Simulation summary

- Ac2NiPdO6 (actinium nickel palladium oxide) (#148): PBE+U atomic volume 13.2 Å3/atom
- Rb2ICl2 (#65): GGA-PBE computed band gap 2.39 eV
- CsAlCl4 (cesium aluminum chloride) (#82): HSE computed minimum direct energy gap 7.20 eV
- cubic double perovskite MoMnSr2O6: HSE atomic volume 12.8 Å3/atom; vs measured: MoMnSr2O6 (P21/c): volume 12.81 Å³/atom (diffraction)
- Pt3VO8 (platinum vanadium oxide) (#164): r²SCAN computed band gap 0.00 eV
- Co2Mn3O8 (cobalt manganese oxide) (#12): r2SCAN+U computed band gap 1.55 eV
- LiSnN (lithium tin nitride) (#160): vdW-DF-cx enthalpy of formation -0.26 eV per atom
- NaLa2Cu3P3 (sodium lanthanum copper phosphide) (#194), (0001) surface: PET-MAD, on structures that it relaxed and DFT didn't (remark: on the Na side of (0001), nearest to Na and P) activation energy for dissociative chemisorption of H2(g) (ML potential energies and geometries) 0.86 eV, transition-state energy E_TS for dissociative adsorption of H2 (ML force field for both relaxation and energies) 0.86 eV, MLIP energy of adjacent coadsorbed H2 fragments (MLIP-relaxed structures) 0.82 eV
- Mg5Tl2 intermetallic (#72): r²SCAN enthalpy of formation -0.06 eV per atom
- PO2Cl3 (#2): r2SCAN+D4 atomic volume 22.4 Å3/atom
- CO2 (#167): r²SCAN magnetization M 0.00 Bohr magnetons per atom
- YZnAsO (P4/nmm): r2SCAN+rVV10 atomic volume 17.0 Å3/atom
- CoCs4SiO6 (#38): r2SCAN+U highest magnetic moment on any atom 2.92 μB, saturation magnetisation μ_0M_s 0.00 T, energy by which FM order is favored over the best competing order -13 meV per magnetic atom
- ZrSi4C5 (R3m): GGA-PBE magnetization M 0.00 Bohr magnetons per atom
- LuOCl (Pmmn): optB86b-vdW computed ΔE (lowest direct gap − fundamental gap, free-standing 1L) 0.00 eV, depth of the highest occupied state below the vacuum level in an isolated layer 8.20 eV, vacuum potential step across an isolated monolayer 0.00 eV, computed band gap shift of the free-standing single layer relative to the bulk 0.18 eV, 2D magnetization M_2D of a freestanding layer 0 μB per nm²
- Bi2Ge3Te6 (R-3m), compare: mixture: LDA computed LDA band gap 0.36 eV; vs measured: band gap 0.24 eV (0 K, intrinsic conductivity against temperature)